WRh (Pmma) | PET-OMAD-S (machine-learned potential) | formation energy per atom: -0.17 eV atom⁻¹
GaCu₃ (Pm-3m) | RPA@r²SCAN | formation energy per atom: -0.13 eV atom⁻¹
GaAlNSb (P3m1) | AM05 | density of electronic states g(E) within roughly 0.2 eV on either side of the Fermi level: 0.287 states/eV per atom
PbAl₄Sb₄S (R3m), constrained to the CdAl₄Sb₄S lattice | r2SCAN (remark: without LO-TO splitting) | highest Γ-point phonon frequency: 459 cm⁻¹
Ti3Ru4Al (Pmmm) | PBEsol | resistivity ρ at 300 K: 7.7 μΩ-cm
GaAlPBi (Pmm2) | PBEsol | volume per atom: 25.5 Å³ per atom
BaSr₂Tl₃S₃Cl₃ (Cm), ε_biax = -1% in the (001) plane | r2SCAN | wavenumber of the lowest-lying optical phonon at the Brillouin zone centre (negative if imaginary): 43.56 cm⁻¹ | one-third of the trace of the high-frequency dielectric tensor: 4.167 | mean long-wavelength refractive index: 2.041
hexagonal molybdenum monophosphide, +1.6% strain applied along the [1-100] axis | LDA (remark: without LO-TO splitting) | highest Γ-point phonon frequency: 420 cm⁻¹ [measured: unstrained MoP (P-6m2): highest zone-centre phonon 409 cm⁻¹ (single crystal, Raman at room temperature)]